- half-Heusler hafnium nickel stannide (F-43m), (001) in-plane biaxial strain of +1.2%: DFT (PBEsol) lowest optical phonon at the zone centre (negative if imaginary) 163.5 cm⁻¹, mean lattice thermal conductivity at 300 K 16.61 W/(m K), lattice thermal conductivity across the c axis at 300 K 16.06 W/(m K), lattice thermal conductivity along the c axis at 300 K 17.70 W/(m K), mean lattice thermal conductivity at 300 K with a single isotope of each element 17.27 W/(m K) [measured: unstrained HfNiSn (F-43m): thermal conductivity 12 W/(m K) (300 K); unstrained HfNiSn (MgAgAs type, F-43m): thermal conductivity 7 W/(m K) (298 K, approximate value)]
- zinc-blende aluminum monophosphide (F-43m), (001) in-plane biaxial strain of -1%: DFT (PBEsol) lowest optical phonon at the zone centre (negative if imaginary) 438.8 cm⁻¹, mean lattice thermal conductivity at 300 K 86.64 W/(m K), lattice thermal conductivity across the c axis at 300 K 86.43 W/(m K), lattice thermal conductivity along the c axis at 300 K 87.05 W/(m K), mean lattice thermal conductivity at 300 K with a single isotope of each element 86.64 W/(m K) [measured: unstrained AlP (zincblende, F-43m): thermal conductivity 0.9 W/(cm K), thermal conductivity 90 W/(m K) (298 K)]
- fluorite-type CoSi2 (Fm-3m), +1.5% uniaxial strain along [001], other dimensions held: DFT (PBEsol) lowest optical phonon at the zone centre (negative if imaginary) 320.5 cm⁻¹, resistivity from phonons at 300 K (in the basal plane) 9.716 μΩ cm, resistivity from phonons at 300 K (along c) 9.388 μΩ cm, electron-phonon coupling constant λ 0.389, electrons' mean free path at 300 K 10.32 nm [measured: unstrained CoSi2 (fluorite, Fm-3m): resistivity 15 μΩ cm (298 K, approximate)]
- hexagonal lanthanum(III) oxide, P = 5 GPa: DFT (PBEsol) lowest optical phonon at the zone centre (negative if imaginary) 111.0 cm⁻¹, mean lattice thermal conductivity at 300 K 7.505 W/(m K), lattice thermal conductivity across the c axis at 300 K 7.229 W/(m K), lattice thermal conductivity along the c axis at 300 K 8.056 W/(m K), mean lattice thermal conductivity at 300 K with a single isotope of each element 7.507 W/(m K)
- Ca2ZnN2 (I4/mmm), P = 16 GPa: DFT (PBE) lowest optical phonon at the zone centre (negative if imaginary) 155.2 cm⁻¹
- IrRhAl2 (P4/mmm): MACE-MPA-0 (machine-learned potential) lowest optical phonon at the zone centre (negative if imaginary) 128.7 cm⁻¹
- AuIn2 (Fm-3m), +2% biaxial strain in the (111) plane: PET-MAD-S 1.6 (machine-learned potential) lowest optical phonon at the zone centre (negative if imaginary) 102.3 cm⁻¹
- vacancy-ordered double perovskite Cs2PbCl6 (Fm-3m): DFT (PBEsol) lowest optical phonon at the zone centre (negative if imaginary) 45.30 cm⁻¹